Computed values

We ran DFT (PBE) on HoDy4V2B6 (R-3m, no. 166) and found that its average volume per atom is 16.0 A^3/atom.
We ran HSEsol on Sr2TiSnO6 (P4/mmm) and found that its theoretical E_gap is 3.33 eV.
When ilmenite-type ZnTiO3 (R-3, no. 148) is calculated with GW (G0W0@PBE), the theoretical E_gap is 4.81 eV. In experiments on it, the band gap is 3.06 eV.
We ran PET-MAD-S 1.6 (machine-learned potential) on Ge5Sn7 (Cm, no. 8) and found that its lowest optical-branch frequency at the BZ center (negative for an imaginary mode) is 35.22 cm⁻¹.
We ran DFT (PBEsol) on BaPbHf2O6 (P4/mmm, no. 123) (remark: doubtful) and found that its directionally averaged hole effective mass (harmonic mean) is 1.512 m_0.
When WZ InAs (-1.5% biaxial strain in the (0001) plane) is calculated with DFT-LDA, the average volume per atom is 26.9 A^3/atom. In the lab, unstrained InAs (F-43m) shows a volume of 27.79 Å³/atom (diffraction).
We ran PBE0@PBE on InGa5N6 (Cm) and found that its theoretical Eg^dir is 3.095 eV.
We ran SevenNet-0 (machine-learned potential) on CrTaO4 (I41md) (+3% biaxial strain in the (001) plane, other dimensions held) and found that its E(ε) − E(0) is 25.23 meV/atom and its mean biaxial stress (tension positive) is 10.95 GPa.
We ran rev-vdW-DF2 on AlBN2 (P-6m2, no. 187) and found that its a-axis lattice constant is 2.875 angstrom, its unit-cell edge length c is 6.905 angstrom, its density ρ is 2.211 g/cm^3 and its mean distance to the closest neighbouring atom is 1.660 angstrom.
We ran DFT-LDA on MnZn3 (Pm-3m, no. 221) (remark: not the ground state) and found that its net spin moment is 0.61 Bohr magnetons per atom.
When Zr2TiVSi4 (Pmm2, no. 25) (at 6 GPa) is calculated with r2SCAN meta-GGA, the a-axis lattice constant is 3.591 angstrom, the b is 7.316 angstrom, the unit-cell edge length c is 4.745 angstrom, the density ρ is 5.243 g/cm^3, the mean distance to the closest neighbouring atom is 2.544 angstrom and the shortest V–X distance (X in the first shell) is 2.474 angstrom.
When GaAs (Pa-3, no. 205) (on the lattice of InAs) is calculated with GFN1-xTB (tight binding), the bulk modulus B is 37 GPa. As measured, unstrained GaAs (cubic, F-43m) has a bulk modulus of 75 GPa.
We ran MACE-MPA-0 (machine-learned potential) on cubic Laves phase YAl2 (at 0.5 GPa) (remark: without LO-TO splitting) and found that its top zone-centre optical mode is 324 cm⁻¹.
We ran DFT (PBE) on Al4ZrC4 (P-3m1, no. 164) (+2% uniaxial strain along [1-100], other dimensions held) and found that its D(E) averaged from about 0.4 eV below to about 0.4 eV above EF is 0.121 states/eV per atom, its E(ε) − E(0) is 4.898 meV/atom and its uniaxial stress σ (positive in tension) is 6.555 GPa.
We ran DFT-LDA on α-AgF2 (Pbca) (-2% uniaxial strain along [100]) and found that its average volume per atom is 13.0 A^3/atom. When unstrained AgF2 (Pbca) is measured, the volume is 13.59 Å³/atom (diffraction).
We ran DFT (PBEsol) on Zn5Se2Te3 (R3m, no. 160) (-2.4% biaxial strain in the (0001) plane) and found that its theoretical E_gap is 0.48 eV.
We ran DFT (PBEsol) on ZrN (P63/mmc, no. 194) (-0.5% uniaxial strain along [0001]) and found that its D(E) averaged from about 0.2 eV below to about 0.2 eV above EF is 0.257 states/eV per atom.
When Y2GeSiO7 (C2/m, no. 12) (C2/m order with 100% unlike pairs) is calculated with DFT (PBE) (remark: doubtful), the directionally averaged hole effective mass (harmonic mean) is 2.899 m_0.
When SrTiO3 (R3m, no. 160) is calculated with DFT (PBEsol), the average volume per atom is 11.8 A^3/atom. As measured, SrTiO3 (Pm-3m) has a volume of 11.91 Å³/atom (diffraction).
We ran r2SCAN meta-GGA on LaPd5 (P6/mmm, no. 191) (+1.5% biaxial strain in the (0001) plane) and found that its strain perpendicular to the (0001) plane is -1.381 %.
We ran PBE0@PBE on La2WO6 (P212121, no. 19) (+1% uniaxial strain along [010]) and found that its theoretical E_gap is 5.90 eV.
When Nd2FeO4 (I4/mmm, no. 139) is calculated with HSEsol, the net spin moment is 1.43 Bohr magnetons per atom.
We ran PBE0 on VBrCl (Cm, no. 8) (at 1.5 GPa) (remark: doubtful: differences from other cells or methods may come from unequal k-meshes, smearings or other settings) and found that its maximum site-projected spin moment is 2.439 μB.
We ran PBEsol+SOC on SiC (Pm, no. 6) and found that its D(E) averaged from about 0.2 eV below to about 0.2 eV above EF is 0.192 states/eV per atom.